DFT results

Q: What does r2SCAN+rVV10 give for Zn2Ga2S5 (C2)?
A: The heat of formation is -0.89 eV/atom.

Task: estimate the r2SCAN+rVV10 result for cesium hexachlorogermanate (No. 225).
Answer: CBM effective mass 0.63 m0

Task: estimate the PBE result for the (103) facet of sodium copper selenide (NaCu2Se2) (No. 139).
Answer: E_surf 0.22 J m-2

Task: estimate the VASP (PBEsol with hybrid band edges) result for WS2, doped with 10^20.7 cm⁻³ Nb, grown at 1100 °C with anion share 1.
Answer: log₁₀ of the hole density in cm⁻³ 20.70 and dopant supersaturation 0.197 eV

Task: estimate the r2SCAN+rVV10 result for the tetragonal dimolybdenum boride(112) surface.
Answer: work function Φ 3.98 eV

Task: estimate the r2SCAN result for Al3 B1 N3 P1 (No. 156).
Answer: total magnetic moment per atom 0.00 μB per atom

In experiments on As2O3 (P21/c), the volume is 15.41 Å³/atom (diffraction).
Q: What does r2SCAN give for diarsenic trioxide (No. 160)?
A: The mean atomic volume is 18.6 Å^3/atom.

Q: What does r2SCAN give for the (111) facet of cesium iridium silicide (CsIr2Si2) (No. 70)?
A: The E_surf is 0.48 J m-2.

In experiments on Rb2ZrF6 (P-3m1), the volume is 17.60 Å³/atom (diffraction).
Q: What does r2SCAN give for Rb2ZrF6 (Cmcm)?
A: The mean atomic volume is 15.8 Å^3/atom.

Task: estimate the PBE result for the (100) facet of La-Sc-Ag compound LaScAg2 (No. 225).
Answer: E_surf 1.02 J m-2

Task: estimate the r2SCAN result for the v_{O}^0 defect in double perovskite Sr2CoNbO6 (No. 225) (O-rich).
Answer: ΔEf 4.77 eV

Task: estimate the r2SCAN, against HSE06's band edges result for Na on Ca's site in Ca5S3Cl4 (C2/m).
Answer: position of the defect's donor level below E_CBM 4.51 eV, dopant acceptor ionisation energy (Ea − Ev) 1.25 eV and deepest defect transition level, from the nearer of the VBM and CBM 1.25 eV

Q: What does our DFT code (LDA) give for B-type CoSi2/Si (doping 3 × 10²⁰ cm⁻³)?
A: The n-type SBH is 0.381 eV, the interfacial separation energy is 3.24 J m-2, the penetration of EF into the bands of the slab is 0.00 eV and the log10 of the p-type specific contact resistivity is -9.08 Ω cm².

Task: estimate the VASP (RPBE) result for Pt3In/Rh(111) at +1.5% strain, 170 °C.
Answer: d-band centroid -2.31 eV, minimum exchange energy with the second layer 0.33 eV, adsorption energy (ΔE_ads) for CO -0.863 eV, M-CO stretch of top-site CO 474 cm^-1 and C–O stretching mode of atop-bound CO 2061 cm^-1

Task: estimate the PBE result for the (001) surface of Au2Be (I4/mmm).
Answer: work function Φ 4.98 eV

Q: What does r2SCAN+rVV10, against HSE06's band edges give for the H_{i} defect in potassium yttrium telluride (KYTe2) (No. 166)?
A: The position of the defect's donor level below E_CBM is 1.06 eV, the Hi acceptor level above the VBM is 0.92 eV and the deepest defect transition level, from the nearer of the VBM and CBM is 0.92 eV.